formula & space group & case & theory & atomic volume [Å^3/atom] & measured \\
\hline
wurtzite InAs & P63mc & +1% uniaxial strain along [0001] & PBE0 & 28.4 & unstrained InAs (F-43m): volume = 27.79 Å³/atom (diffraction) \\